AlTi(010) surface [C2/m, no. 12], 13.2 Å film
functional: DFT (PBE)
work function: 3.46 eV

TiN(110) surface, 9.0 Å film
functional: DFT (PBE)
work function: 3.08 eV
measured: TiN (Fm-3m): work function = 4.7 eV

rock-salt ZnO(110) surface, 10.7 Å film
functional: BLYP
work function: 5.01 eV
measured: ZnO (P63mc): work function = 4.3 eV (approximate, electron transport layer)

cubic CoGe(001) surface, 4.6 Å film
functional: DFT (PBE)
work function: 4.54 eV

NbSSe [R3m, no. 160], 2D sheet, 4 layers
functional: DFT (LDA)
remark: doubtful
work function: 5.99 eV

Cr2CO [P-6m2], (11-20) surface, 5.4 Å film
functional: DFT (PBE)
remark: doubtful
work function: 4.49 eV

Mo2WTa(110) surface [Fm-3m, no. 225], 9.0 Å film
functional: DFT (PBE)
work function: 4.57 eV

BiCaS2F, S-site Br (4-fold site) in a sheet, 12.5% Br
functional: DFT (r2SCAN)
remark: doubtful
work function: 5.35 eV

EuGe2-type CaSi2(11-20) surface, 7.8 Å film
functional: DFT (PBE)
work function: 3.82 eV

2H-TaS2, 2D sheet, 2 layers
functional: PBE+D3(BJ)
work function: 5.95 eV
measured: TaS2 (P63/mmc): work function = 5.6 eV

SnZrS2Se2 [P2/m, no. 10], 2D sheet, 2 layers
functional: DFT (LDA)
work function: 6.28 eV

RhGe, (001)-oriented film, about 10 Å thick, with Sb for the outermost Ge
functional: DFT (PBE)
work function: 4.60 eV